First-principles data

Q: What does GGA-PBEsol give for a 2D slab of VSe2 (uniaxially strained by -1.5% along a shortest lattice vector)?
A: The DOS within ~0.2 eV of EF is 0.554 states/eV per atom, the spin polarization P close to the Fermi level is -12.27 %, the maximum local spin moment is 0.586 μB, the E(ε) − E(0) is 1.857 meV per atom and the uniaxial stress (tension positive) is -1.162 N/m.

Task: estimate the optB88-vdW result for PtTaSe4 [P2/m, monoclinic] (at the lattice parameters of TaPtS4).
Answer: DOS within ~0.2 eV of EF 0.592 states/eV per atom

Q: What does GW (G0W0 from PBE) give for YNbO4 [Cmmm] (at 5 GPa)?
A: The calculated minimum direct band gap is 3.726 eV.
In experiments on YNbO4 (C2/c) at ambient pressure, the band gap is 4.1 eV (powder, absorption edge and luminescence excitation).

Q: What does PET-OMat-S+D3(BJ) (machine-learned potential) give for InP [P6_3mc, hexagonal] (at the lattice parameters of InAs)?
A: The bulk modulus K is 34 GPa.
In experiments on unstrained InP (F-43m), the bulk modulus is 71 GPa (from measured elastic constants).